compound, symmetry, lab value, functional, calculated band gap Eg [eV]
chalcopyrite AgInTe2, -, band gap = 0.96 eV, "HSE06, corrected for spin-orbit coupling", 0.8
aluminum nitride AlN, F-43m, "band gap = 5.34 eV (zinc blende, indirect)", HSE06+D3, 4.6